Simulation summary

Compound  Space group  Case  Theory  Remark  Result  measured
ZrTaNbN  P4mm  -  SevenNet-l3i5 (machine-learned potential)  -  atomic volume 15.7 Å3/atom  -
Ge5Si3  Amm2  point defect V_Ge^× (site 1 of 4), 48-atom cell, Ge-rich  GGA-PBEsol  -  energy of formation 3.07 eV  -
TaCo2Te3  P21/m  -  rev-vdW-DF2  -  atomic volume 22.3 Å3/atom  -
KF  Pm-3m  -  PET-MAD-S 1.6 (machine-learned potential)  -  atomic volume 16.1 Å3/atom  KF (Fm-3m): volume = 19.11 Å³/atom (diffraction)
CaRhBi  Pnma  (001) surface, 15.9 Å film  r²SCAN  doubtful: the cells may differ in a second way, such as a distortion that only some of them made, so their differences needn't come from the stated change  electronic density of states near the Fermi level (within about 0.2 eV) 0.561 states/eV per atom  -
rock-salt CdSe  -  -  GGA-PBEsol  -  electronic density of states near the Fermi level (within about 0.4 eV) 0.329 states/eV per atom  -
TiPd2  C2/m  -  HSE  -  calculated VBM–CBM gap 0.00 eV  -
Sr2YSbO6  R-3  (11-20) surface, 5.9 Å film  HLE16  -  valence band maximum below the vacuum level 6.49 eV  -
2H-ScCuO2  P6_3/mmc  point defect Nb_Cu, 1 in 8  r²SCAN  -  unit cell dimension a 3.217 Å; c 11.51 Å; mean dopant-site bond length (CN = 2) 1.931 Å; volume change per atom 1.451 %  -
La2Y4Sn3O2  I4/mmm  (101) surface, 4.6 Å film  HSE  -  calculated VBM–CBM gap 0.00 eV  -
Hf2Nb3TiC6  C2/m  -  PET-OMat-S (machine-learned potential)  without LO-TO splitting  ω_max(Γ) 686 cm-1  -
La2Pd4P3  I-4m2  (100) surface, 8.3 Å film  r2SCAN+SOC  -  calculated VBM–CBM gap 0.00 eV  -